DFT results

crystal, symmetry, system, expt., theory, remark, static dielectric constant
Ga4AlBN6, #156, -, -, DFT (PBEsol), -, 13
LiBi4Ta3O14, C2/c, -, "static permittivity 65.1 (polycrystal, 97.6% dense, microwave TE01δ dielectric resonator)", r2SCAN meta-GGA, -, 69
B2PAs, #160, +1.2% equibiaxial strain in (10-10), -, DFT (PBEsol), -, 10
BaAlGeH, P3m1, -, -, DFT (PBEsol), doubtful, 20